When MnO2 (P42/mnm) at ambient pressure is measured, the ordered moment is 2.34 μB (for Mn). manganese dioxide (No. 102) (at 12 GPa) was studied in r²SCAN, where its maximum local spin moment equals 2.338 Bohr magnetons.
Within GGA-PBEsol, Pd6GeSi2 (No. 174) is found to have a theoretical E_gap of 0.00 eV.
Within rev-vdW-DF2, MnFeP2S6 (No. 5) is found to have a lattice constant a of 5.905 angstrom, a unit-cell parameter b of 10.22 angstrom, a unit-cell parameter c of 6.598 angstrom, a density of 3.194 g/cc, an avg. NN distance rNN of 2.140 angstrom and a β (conventional cell) of 107.5 deg.
Within GGA-PBE, lead-tin yellow type I (No. 135) (at 6 GPa) is found to have a harmonic average of the effective mass of holes over crystal directions of 1.070 m₀.
Ti5CN4 (No. 166) (ε_biax = -3% in the (11-20) plane, all other strains zero) was studied in GGA-PBEsol, where its avg. NN distance rNN equals 2.045 angstrom, its min. C–1NN distance equals 2.055 angstrom and its maximum first-shell bond length around carbon equals 2.082 angstrom.
Within GGA-PBE, YAlSi2O7 (No. 5) (remark: doubtful) is found to have a harmonic average of the effective mass of holes over crystal directions of 2.574 m₀.
PbCdSSe (No. 160) was studied in r²SCAN+rVV10, where its me* equals 0.23 m₀.
Within GGA-PBE, Rb2GeS3 (C2/m) (-0.5% biaxial strain in the (100) plane) is found to have a theoretical minimum direct band gap of 2.281 eV.
Experimentally, MoP (P-6m2) at ambient pressure has a volume of 14.35 Å³/atom (diffraction). Within MACE-MPA-0 (machine-learned potential), WC-type molybdenum phosphide (at 2.5 GPa) is found to have an atomic volume of 14.0 A^3/atom.
Ga3Al3As5P (No. 156) was studied in PET-OMat-S (machine-learned potential), where its frequency of the lowest Γ-point optical mode (negative values denote imaginary frequencies) equals 41.67 cm^-1.
Within CHGNet 0.3.0 (machine-learned potential), TiWO4 (No. 65) (under biaxial strain of +2.4% in the (001) plane) (remark: doubtful: it relaxed to a cell whose proportions differ from the given one's by over 8%) is found to have a ΔE vs. the undeformed cell of 4.173 meV atom⁻¹ and a half-trace of the in-plane stress tensor (compression negative) of 3.013 GPa.
A sheet of GeS was studied in r²SCAN, where its E_vac − E_CBM equals 3.31 eV.
Within GGA-PBEsol, Sr2ZrHfO6 (No. 25) is found to have a density of 6.406 g/cc, an avg. NN distance rNN of 2.162 angstrom, a lattice constant a of 4.106 angstrom, a unit-cell parameter b of 8.217 angstrom, a unit-cell parameter c of 4.156 angstrom and an avg. NN distance at the Hf site (5 neighbors) of 2.048 angstrom.
HfSnGe4Si2O16 (No. 8) (under biaxial strain of -1% in the (100) plane) was studied in GGA-PBEsol, where its ΔE vs. the undeformed cell equals 3.386 meV atom⁻¹ and its half-trace of the in-plane stress tensor (compression negative) equals -5.121 GPa.
Within GGA-PBEsol, Na2Zn2CSe (No. 99) (uniaxial strain ε = +1.5% along [110]) is found to have a lattice constant a of 3.857 angstrom, a unit-cell parameter c of 7.110 angstrom, a density of 4.203 g/cc, an avg. NN distance rNN of 2.445 angstrom, a min. Se–1NN distance of 2.791 angstrom and a maximum first-shell bond length around selenium of 2.861 angstrom.
Hg2AsCl (No. 160) was studied in LDA, where its density of states N(E) averaged over approximately EF ± 0.2 eV equals 0.167 states/eV per atom.
Sc2AsPO8 (No. 119) was studied in GGA-PBEsol, where its atomic volume equals 11.1 A^3/atom.
As measured, unstrained SiC (3C, F-43m) has a smallest direct gap of 6.0 eV (298 K). Within GW (G₀W₀@PBE), 4H-silicon carbide ([11-20]–[1-100] shear strain: +3.6%) is found to have a theoretical minimum direct band gap of 4.125 eV.
RuCoPt2Si8 (P2/m) (at 2.5 GPa) was studied in GGA-PBE, where its atomic volume equals 14.9 A^3/atom.
Within GGA-PBEsol, Sc2GaAlO6 (No. 8) (+1.5% uniaxial deformation along [100], cell otherwise fixed) (remark: doubtful) is found to have a harmonic average of the effective mass of holes over crystal directions of 2.140 m₀.
Na3Fe3MnO8 (No. 166) was studied in PBE+U, where its atomic volume equals 11.5 A^3/atom.
Within PET-MAD-S 1.6 (machine-learned potential), SrPbTi2O6 (P4/mmm) (-1% uniaxial strain along [001]) is found to have a ΔE vs. the undeformed cell of 1.057 meV atom⁻¹ and a stress along the uniaxial loading direction (positive for tension) of -2.790 GPa.
Within GGA-PBE, rock-salt niobium nitride (remark: doubtful) is found to have a density of states N(E) averaged over approximately EF ± 0.2 eV of 0.481 states/eV per atom.
Within GGA-PBE, ordered ZnTe0.25Se0.75 (No. 215) (remark: doubtful) is found to have a low-frequency dielectric constant of 11.5.
Within PBE+D3(BJ), HgZnAsI (P3m1) is found to have a formation enthalpy of -0.24 eV per atom.
Within MACE-MPA-0 (machine-learned potential), manganese telluride (No. 63) (uniaxial strain ε = +2.4% along [010]) (remark: doubtful: it relaxed to a cell whose proportions differ from the given one's by over 8%) is found to have a ΔE vs. the undeformed cell of 1.834 meV atom⁻¹ and a stress along the uniaxial loading direction (positive for tension) of 1.013 GPa.
alpha-germanium was studied in PBEsol0, where its theoretical minimum direct band gap equals 0.707 eV.
As measured, NaBr (Fm-3m) has a highest zone-centre phonon of 135 cm⁻¹ (film, far-infrared transmission). Within GGA-PBEsol, CsCl-type NaBr (Pm-3m) (remark: without LO-TO splitting) is found to have a highest phonon wavenumber at q = 0 (without LO–TO splitting) of 78 cm^-1.
Within GGA-PBEsol, Fe3Ni4Pt (No. 139) is found to have a density of states N(E) averaged over approximately EF ± 0.2 eV of 0.739 states/eV per atom, a DOS spin polarization near EF of -50.05 % and a maximum local spin moment of 2.853 Bohr magnetons.
An isolated sheet of CdPbO2 was studied in GGA-PBEsol, where its E_vac − E_CBM equals 2.43 eV.
PbSbS2Br (C2/m) (+1% uniaxial strain along [100]) was studied in GGA-PBEsol (remark: without LO-TO splitting), where its highest phonon wavenumber at q = 0 (without LO–TO splitting) equals 287 cm^-1.
Experiment gives unstrained ZnO (P63mc) a volume of 11.90 Å³/atom (298 K, diffraction). Within r²SCAN+D3(BJ)-ATM, wurtzite zinc oxide (uniaxial strain ε = -2% along [1-100]) is found to have an atomic volume of 11.7 A^3/atom.